First-principles data

Bi2CdS4 (bismuth cadmium sulfide) (space group C2/m, monoclinic) by GGA-PBE => volume 25.7 Å³ per atom
GaCl3 (space group C2/m) by vdW-DF-cx => volume 30.3 Å³ per atom; vs observed: volume = 29.31 Å³/atom (diffraction)